Simulation summary

Compound, Symmetry, Theory, Energy of formation [eV/atom], experiment
Hg11Ga4P4Cl16, C2/m, r²SCAN+rVV10, -0.9, -
LiCu3O3, P4/mmm, DFT (r2SCAN), -1.0, -
LiPt, P-6m2, DFT (r2SCAN), -0.6, -
LaPt3B2, P6/mmm, DFT (r2SCAN), -0.6, -
LaRhC2, P4_1, DFT (PBE), -0.3, -
orthorhombic LiMnO2, -, r²SCAN+U+rVV10, -2.2, "formation enthalpy = -839.4 kJ/mol, or -2.175 eV/atom (powder, 300 K)"
MnTaO3F, P2_1, r²SCAN+U, -3.0, -
LuHfIr, P4/nmm, DFT (PBE), -0.7, -
Th6Si2P, I4/mcm, DFT (r2SCAN), -0.7, -
LiCdVO4, Cmcm, r²SCAN+U, -2.2, -
Ba2BiO4, Cmce, DFT (r2SCAN), -2.2, -
H3PO2, P2_12_12, DFT (PBE), -1.0, "formation enthalpy = -145.5 kcal/mol, or -1.052 eV/atom (relative to white phosphorus)"
Hf8Rh5B6, Pm-3m, DFT (r2SCAN), -0.2, -
FeRuRhGe, F-43m, DFT (r2SCAN), -0.3, -
BaFe3TiO7, P312, r²SCAN+U, -2.3, -
KBaMg3As3, P3m1, r²SCAN+rVV10, -0.9, -
SrIr3Si2, P6/mmm, DFT (r2SCAN), -0.8, -
Ca2CrCl6, P-1, r²SCAN+rVV10, -2.3, -
MgScO(BO3), C2/m, DFT (PBE), -2.9, -
KPbBr3, Cmcm, r²SCAN+rVV10, -1.4, -
Rb3Sc2CrO6, R-3m, DFT (PBEsol), -2.4, -
LiHfSe2, R-3m, DFT (r2SCAN), -1.5, -
UOs2B2, I4/mmm, DFT (r2SCAN), -0.3, -
Mg3FeO4, R-3m, r²SCAN+U, -2.6, -